Calculated properties

When unstrained InSbSe3 (α, orthorhombic) is measured, the density is 6.16 g/cm³. At the r²SCAN+D3(BJ) level, InSbSe$_{3}$ in #36 (-1.5% uniaxial strain along [100]) shows a lattice parameter along the a axis of 3.892 angstrom, a length of lattice vector b of 19.92 angstrom, a c lattice constant of 6.865 angstrom, a crystallographic density D$_{x}$ of 5.910 g/cm3, a mean NN distance of 2.712 angstrom and a shortest Se–neighbor distance in the first coordination shell of 2.685 angstrom.

As measured, unstrained Cu2CdSiTe4 (stannite, I-42m) has a = 6.11, c = 11.811 Å (300 K) and a density of 5.86 g/cm³ (300 K, X-ray). According to DFT-HSE06, stannite Cu2CdSiTe4 in I-42m (+0.5% biaxial strain in the (001) plane) has a lattice parameter along the a axis of 6.195 angstrom, a c lattice constant of 11.83 angstrom, a crystallographic density D$_{x}$ of 5.691 g/cm3, a mean NN distance of 2.594 angstrom, a shortest Si–neighbor distance in the first coordination shell of 2.540 angstrom and a longest Si bond length in the first coordination shell of 2.540 angstrom.

According to DFT-r2SCAN, MoSi2-type Au$_{2}$Al (+3% biaxial strain in the (110) plane) has a lattice parameter along the a axis of 3.332 angstrom, a c lattice constant of 9.055 angstrom, a crystallographic density D$_{x}$ of 13.94 g/cm3, a mean NN distance of 2.669 angstrom, a shortest Al–neighbor distance in the first coordination shell of 2.669 angstrom and a longest Al bond length in the first coordination shell of 3.332 angstrom.

According to DFT-r2SCAN, Ag$_{4}$S$_{3}$O$_{3}$ in #1 has a lattice parameter along the a axis of 4.194 angstrom, a length of lattice vector b of 5.941 angstrom, a c lattice constant of 7.326 angstrom, a crystallographic density D$_{x}$ of 5.697 g/cm3, a mean NN distance of 2.115 angstrom and a shortest O–neighbor distance in the first coordination shell of 1.991 angstrom.

According to DFT-r2SCAN, TiSi$_{2}$C$_{3}$ in #156 has a lattice parameter along the a axis of 3.152 angstrom, a c lattice constant of 15.66 angstrom, a crystallographic density D$_{x}$ of 3.451 g/cm3 and a mean NN distance of 1.916 angstrom.

Experiment gives unstrained NbPd3 (D022, I4/mmm) a = 3.895, c = 7.913 Å. According to DFT-r2SCAN, alpha-NbPd$_{3}$ (-0.5% biaxial strain in the (110) plane) has a lattice parameter along the a axis of 3.899 angstrom, a c lattice constant of 7.987 angstrom, a crystallographic density D$_{x}$ of 11.27 g/cm3, a mean NN distance of 2.744 angstrom, a shortest Nb–neighbor distance in the first coordination shell of 2.744 angstrom and a longest Nb bond length in the first coordination shell of 2.791 angstrom.

At the DFT-r2SCAN level, TaNiSi in #12 shows a lattice parameter along the a axis of 9.123 angstrom, a length of lattice vector b of 3.697 angstrom, a c lattice constant of 6.107 angstrom, a crystallographic density D$_{x}$ of 11.15 g/cm3, a mean NN distance of 2.353 angstrom and a conventional unit cell angle β of 129.2 degrees.

Experiment gives CsO2 (I4/mmm) a = 4.477, c = 7.35 Å (diffraction) and a density of 3.77 g/cm³ (C11a). At the DFT-r2SCAN level, tetragonal CsO2 in I4/mmm shows a lattice parameter along the a axis of 4.369 angstrom, a c lattice constant of 7.241 angstrom, a crystallographic density D$_{x}$ of 3.962 g/cm3 and a mean NN distance of 1.871 angstrom.

Measurements on Ba3V2O8 (R-3m) find a = 5.785, c = 21.317 Å (powder X-ray diffraction) and a density of 5.2 g/cm³ (Sr3(PO4)2 type, single crystal, X-ray density, X-ray diffraction). According to DFT-r2SCAN, gurimite (barium orthovanadate) has a lattice parameter along the a axis of 5.790 angstrom, a c lattice constant of 21.34 angstrom, a crystallographic density D$_{x}$ of 5.160 g/cm3, a mean NN distance of 1.929 angstrom, a shortest Ba–neighbor distance in the first coordination shell of 2.615 angstrom and a longest Ba bond length in the first coordination shell of 2.953 angstrom.

According to DFT-HSE06, Ag$_{2}$Ga$_{2}$SSe$_{3}$ in #5 (-0.8% biaxial strain in the (001) plane) has a lattice parameter along the a axis of 12.25 angstrom, a length of lattice vector b of 5.956 angstrom, a c lattice constant of 5.969 angstrom, a crystallographic density D$_{x}$ of 5.386 g/cm3, a mean NN distance of 2.406 angstrom and a shortest Ga–neighbor distance in the first coordination shell of 2.302 angstrom.

At the DFT-r2SCAN level, Ga4AlP5 in I-4m2 shows a lattice parameter along the a axis of 3.861 angstrom, a c lattice constant of 27.25 angstrom, a crystallographic density D$_{x}$ of 3.765 g/cm3 and a mean NN distance of 2.363 angstrom.

According to DFT-r2SCAN, LaLuCu$_{2}$O$_{2}$Se$_{2}$ in #99 has a lattice parameter along the a axis of 3.933 angstrom, a c lattice constant of 8.774 angstrom, a crystallographic density D$_{x}$ of 7.721 g/cm3, a mean NN distance of 2.370 angstrom, a shortest Se–neighbor distance in the first coordination shell of 2.483 angstrom and a longest Se bond length in the first coordination shell of 2.516 angstrom.